First-principles data

[LDA] Fe₂Ni₄GeSi [P4/mmm], -1% (001) biaxial strain: volume = 10.5 A^3/atom
[SevenNet-0+D3(BJ) (machine-learned potential)] CdCl₂, nanosheet: lowest optical phonon frequency at Γ (imaginary shown as negative) = 111.0 cm-1
[GLLB-SC] Si₂GeO₆ [C222], under an applied pressure of 5 GPa: electron effective mass m* = 0.60 m_0
[revTPSS] Ru3Cu4Al3 [Pm], at 10 GPa: DOS near EF (about ±0.2 eV) = 0.522 states/eV per atom
[GW (G₀W₀@PBE)] wurtzite AlSb [P63mc], -0.75% uniaxial strain along [0001]: calculated min. direct gap = 1.466 eV [experiment: unstrained AlSb (cubic): smallest direct gap 2.3 eV (4.2 K, at the Γ point)]
[PBE+D3(BJ)] Mo₃ReS₆Se₂ [Cm]: volume = 17.8 A^3/atom
[PW91] SnGeO₄ [Pmn2₁], +2% uniaxial deformation along [100], cell otherwise fixed: calculated Eg = 0.53 eV
[PET-OMat-S (machine-learned potential)] WNbMo₂ [Imm2]: G_Hill = 98.47 GPa, VRH Young's modulus = 260.3 GPa, VRH Poisson's ratio = 0.322, speed of sound (longitudinal, polycrystalline) = 5.627 km/s, shear sound speed (polycrystalline) = 2.884 km/s, elastic Debye temperature θD = 378.3 K
[PBEsol] CrS₂ [Fd-3m], -3% (001) biaxial strain: volume = 16.2 A^3/atom
[PET-OMat-S (machine-learned potential)] TiNbRu₄PtAl₃ [Amm2]: B0 = 203 GPa
[PET-OMat-S+D3(BJ) (machine-learned potential)] AlBN2 [P3m1], at 8 GPa: volume = 8.0 A^3/atom
[PBE] BiSbS₃, nanosheet: conduction band minimum below the vacuum level = 5.19 eV
[r2SCAN] NaAuO2 [P-1], on the lattice of NaMnO2: electron effective mass m* = 0.69 m_0
[LDA] Co3N4 [Fd-3m]: VRH Poisson's ratio = 0.397, speed of sound (longitudinal, polycrystalline) = 8.057 km/s, shear sound speed (polycrystalline) = 3.328 km/s, elastic Debye temperature θD = 551.6 K
[PBE] Cu2In2SnSb [P-4m2], +3% biaxial strain in the (001) plane: DOS near EF (about ±0.2 eV) = 0.337 states/eV per atom
[PBEsol] ZrSSe, nanosheet, in-plane strain: -1.6%, biaxial: conduction band minimum below the vacuum level = 5.26 eV
[PBE] MgZnO2 [P3m1], +2% biaxial strain in the (0001) plane: static k value = 8.3
[PBEsol] SnSi₅Ge₅C [Pm], -2% uniaxial deformation along [100]: longest Sn–neighbour distance in the first coordination sphere = 2.213 Å, mean lateral strain ε_lat = 0.481 %
[r2SCAN] CaHgGeSb₂ [P-6m2]: cell parameter a = 4.547 Å, lattice parameter c = 17.17 Å, D_calc = 6.014 g/cm^3, ⟨dNN⟩ = 2.824 Å, minimum distance from Hg to its nearest neighbors = 2.788 Å, longest Hg–neighbour distance in the first coordination sphere = 2.868 Å
[HSE06] Bi₂Sb₄Te₉ [P-3m1], -1.5% (0001) biaxial strain: calculated Eg = 0.56 eV
[PBE] InGa₇P₈ [P3m1], +2% (0001) biaxial strain: calculated Eg = 0.77 eV
[PBE] CrSe₂, nanosheet: DOS near EF (about ±0.2 eV) = 0.785 states/eV per atom, spin polarization P close to the Fermi level = 85.48 %, mean 2D Young's modulus = 48.86 N/m, highest spin magnetic moment among all atomic sites = 2.357 Bohr magnetons
[PBEsol] Cs₂AgAlH₆ [Fm-3m]: lowest optical phonon frequency at Γ (imaginary shown as negative) = -27.22 cm-1
[LDA] NiAs-type CrTe [P6₃/mmc]: volume = 20.5 A^3/atom [experiment: volume 21.31 Å³/atom (diffraction)]
[PET-MAD-S 1.6 (machine-learned potential)] Ge₂Si [Imm2], under an applied pressure of 4 GPa (remark: without LO-TO splitting): ω_max(Γ) = 425 cm-1
[r2SCAN] HgAl2Se4 [Fd-3m]: volume = 23.1 A^3/atom [experiment: HgAl2Se4 (I-4): volume 24.99 Å³/atom (diffraction)]
[AM05] Sn₂Ge₂SeTe₃ [Cm], -0.8% uniaxial deformation along [001] (remark: doubtful): electron effective mass m* = 0.27 m_0
[PBEsol] Ti₂CSi [Pmm2], +2.4% (001) biaxial strain: DOS near EF (about ±0.2 eV) = 0.584 states/eV per atom, average Fermi velocity = 2.264 10⁵ m/s, E_strain = 12.90 meV/atom, mean in-plane normal stress in the tension-positive convention = 6.989 GPa
[PBEsol] TaNbP₂ [Pmm2], +2% uniaxial deformation along [010] (remark: doubtful): DOS near EF (about ±0.2 eV) = 0.107 states/eV per atom
[PBE] SrPbTiSnO₆ [R3m]: cell parameter a = 5.702 Å, lattice parameter c = 14.07 Å, D_calc = 7.010 g/cm^3, ⟨dNN⟩ = 2.130 Å, minimum distance from Sr to its nearest neighbors = 2.791 Å, longest Sr–neighbour distance in the first coordination sphere = 2.939 Å
[WC] chalcopyrite-type ZnGeP₂: volume = 19.8 A^3/atom [experiment: volume 20.05 Å³/atom (diffraction)]
[PBE] VZr₃S₂Se₆ [Pm] (remark: doubtful: it includes the strain energy of another functional's geometry): ΔHf = -1.20 eV/atom